{"formula": "Ba2Sn", "sg": "I4/mmm", "xc": "DFT-HSE06", "remark": "doubtful: it relaxed to a cell whose proportions differ from the given one's by over 8%", "enthalpy of formation [eV/atom]": -0.48}
{"formula": "AgTaNbMo3", "sg": "Cmm2", "xc": "DFT-r2SCAN", "enthalpy of formation [eV/atom]": 0.12}
{"formula": "WMo2Ni", "sg": "I4/mmm", "xc": "AM05", "enthalpy of formation [eV/atom]": 0.21}
{"formula": "BaIr2As2", "sg": "I4/mmm", "xc": "DFT-r2SCAN", "enthalpy of formation [eV/atom]": -0.76}
{"formula": "KAuS", "sg": "Cmcm", "xc": "MACE-MPA-0 (machine-learned potential)", "remark": "doubtful: it relaxed to a cell whose proportions differ from the given one's by over 8%", "enthalpy of formation [eV/atom]": -0.77}
{"formula": "KRbLaSbSe4", "sg": "P2/m", "xc": "MS-B86bl", "enthalpy of formation [eV/atom]": -1.24}
{"formula": "LiSrP", "sg": "P-6m2", "xc": "DFT-PBEsol", "enthalpy of formation [eV/atom]": -0.93}
{"formula": "GdIrSi3", "sg": "I4mm", "xc": "DFT-HSE06", "enthalpy of formation [eV/atom]": -0.88}
{"formula": "Mg7ZnO8", "sg": "Pmmm", "xc": "DFT-r2SCAN", "enthalpy of formation [eV/atom]": -2.86}
{"formula": "BeZn3S4", "sg": "P-4m2", "xc": "PET-OMAD-S (machine-learned potential)", "enthalpy of formation [eV/atom]": -0.88}
{"formula": "CaZrO3 (calcium zirconium oxide)", "sg": "R3c", "xc": "SevenNet-0+D3(BJ) (machine-learned potential)", "enthalpy of formation [eV/atom]": -3.36, "lab value": "CaZrO3 (Pnma): formation enthalpy -1766.9 kJ/mol (298 K)"}
{"formula": "VO2 (vanadium dioxide)", "sg": "Fm-3m", "xc": "DFT-r2SCAN", "remark": "doubtful", "enthalpy of formation [eV/atom]": -2.30, "lab value": "VO2 (P21/c): formation enthalpy -172 kcal/mol, or -2.486 eV/atom (298 K)"}
{"formula": "PdNi2Al3", "sg": "P4/mmm", "xc": "DFT-PBEsol", "enthalpy of formation [eV/atom]": -0.74}
{"formula": "CaZn5Te6", "sg": "P-31m", "xc": "r2SCAN+SOC", "enthalpy of formation [eV/atom]": -0.44}
{"formula": "Li5Se", "sg": "P-62m", "xc": "DFT-r2SCAN", "enthalpy of formation [eV/atom]": -0.48}
{"formula": "Zr2S4Br3Cl", "sg": "P1", "xc": "rVV10", "enthalpy of formation [eV/atom]": -1.46}
{"formula": "LaRu2SiAs", "sg": "I4mm", "xc": "DFT-HSE06", "remark": "doubtful: it includes the strain energy of another functional's geometry", "enthalpy of formation [eV/atom]": -1.06}
{"formula": "La4Cu2AuGe", "sg": "Pmm2", "xc": "DFT-r2SCAN", "enthalpy of formation [eV/atom]": -0.52}
{"formula": "TaWV2Ge2", "sg": "P4mm", "xc": "SCAN", "enthalpy of formation [eV/atom]": -0.22}
{"formula": "Rh3P3I4Cl2", "sg": "Cm", "xc": "r2SCAN+D3(BJ)", "enthalpy of formation [eV/atom]": -0.66}
{"formula": "Au3NbTe4", "sg": "P-43m", "xc": "DFT (LDA)", "enthalpy of formation [eV/atom]": -0.23}
{"formula": "HfNi2B2", "sg": "I4/mmm", "xc": "r2SCAN+rVV10", "enthalpy of formation [eV/atom]": -0.69}
{"formula": "CuInS2 (copper indium sulfide)", "sg": "R3m", "xc": "DFT (LDA)", "enthalpy of formation [eV/atom]": -0.53, "lab value": "CuInS2 (I-42d): formation enthalpy -221.7 kJ/mol"}
{"formula": "Cs2ZrBr6 (cesium zirconium bromide)", "sg": "P-3m1", "xc": "DFT-PBEsol", "enthalpy of formation [eV/atom]": -1.82, "lab value": "Cs2ZrBr6 (Fm-3m): formation enthalpy -1665 kJ/mol (298 K)"}
{"formula": "BaMg2PAs", "sg": "P3m1", "xc": "DFT-HSE06", "enthalpy of formation [eV/atom]": -1.08}
{"formula": "CdAl4P4Se", "sg": "R3m", "xc": "r2SCAN+D3(BJ)-ATM", "enthalpy of formation [eV/atom]": -0.70}
{"formula": "Nb5Ru", "sg": "P4/mmm", "xc": "r2SCAN+rVV10", "remark": "doubtful: it includes the strain energy of another functional's geometry", "enthalpy of formation [eV/atom]": -0.14}
{"formula": "Ag2ZnSiTe4", "sg": "I-42m", "xc": "DFT-HSE06", "enthalpy of formation [eV/atom]": -0.26}
{"formula": "Pb2AsI", "sg": "R-3m", "xc": "DFT-HSE06", "remark": "doubtful: it includes the strain energy of another functional's geometry", "enthalpy of formation [eV/atom]": -0.37}
{"formula": "Zr2VN", "sg": "Immm", "xc": "optB88-vdW", "remark": "doubtful: it includes the strain energy of another functional's geometry", "enthalpy of formation [eV/atom]": -0.90}
{"formula": "Pt2InZn", "sg": "Pmmm", "xc": "DFT-r2SCAN", "enthalpy of formation [eV/atom]": -0.53}
{"formula": "RbLi2Bi", "sg": "R-3m", "xc": "DFT-PBEsol", "enthalpy of formation [eV/atom]": -0.49}